mBEEF predicts that MgAg2PbS4 [P-42m, tetragonal] has a theoretical Eg of 0.00 eV.
PET-OMat-S (machine-learned potential) gives Mg3BN3 [P4/mmm] a G_VRH of 54.78 GPa, a Hill Young's modulus EH of 141.1 GPa, an elastic stiffness c11 of 243.6 GPa, an elastic stiffness c12 of 27.93 GPa, an elastic stiffness c13 of 56.55 GPa and an elastic stiffness c33 of 226.8 GPa.
HSE03 predicts that BaNiGa [P63/mmc] has a DOS within ~0.2 eV of EF of 0.841 states/eV per atom.
r2SCAN gives SnTeSe [Pmn21] an E_form of -0.14 eV/atom.
WC gives CdSnO3 [P21/m] (-1.5% uniaxial strain along [010]) an energy difference ΔE with respect to the unstrained lattice of 1.735 meV atom⁻¹ and a uniaxial tensile stress (negative in compression) of -2.435 GPa.
r2SCAN predicts that BaSnHgO2Cl2 [Cm, monoclinic] (remark: doubtful) has a direction-averaged hole mass mh (harmonic mean) of 1.673 m₀.
AM05 gives TaWGeSi3 [P4mm, tetragonal] (ε_biax = -1.6% in the (100) plane) a DOS within ~0.2 eV of EF of 0.233 states/eV per atom.
LDA gives ordered SrBr0.25Cl1.75 [Pm, monoclinic] a V/N of 28.1 A^3/atom.
r2SCAN gives KAgC2 [P4/mmm] an average ε∞ of 3.302, a long-wavelength index of refraction (isotropic average) of 1.817 and an optical birefringence (extraordinary minus ordinary) of 0.474.
optB88-vdW gives TiSnS2Se2 [Pm, monoclinic] a theoretical Eg of 0.00 eV.
PBEsol gives AgCuPS4 [I-4] (-4.5% biaxial strain in the (001) plane) (remark: without LO-TO splitting) a highest Γ-point phonon frequency of 517 cm-1.
PBEsol+D3 gives thionyl chloride [P2_1/m, monoclinic] (remark: doubtful: it relaxed to a cell whose proportions differ from the given one's by over 8%) a theoretical Eg^dir of 3.192 eV.
r²SCAN+SOC predicts that CdSn2ZnTe4 [C2/m] (remark: doubtful: it includes the strain energy of another functional's geometry) has an E_form of -0.27 eV/atom.
TM predicts that gurimite (barium orthovanadate) (ε_biax = -1% in the (0001) plane) has a V/N of 15.5 A^3/atom. Measurements on unstrained Ba3V2O8 (R-3m) find a volume of 15.88 Å³/atom (diffraction).
r2SCAN predicts that MgLaCuP2 [P3m1, trigonal] (ε_biax = -2.4% in the (11-20) plane) has an energy difference ΔE with respect to the unstrained lattice of 12.76 meV atom⁻¹ and a mean in-plane stress σ∥ (positive = tensile) of -4.262 GPa.
r2SCAN predicts that dipotassium ditelluride [Pbam, orthorhombic] (remark: doubtful) has an average ε∞ of 6.135 and a long-wavelength index of refraction (isotropic average) of 2.477.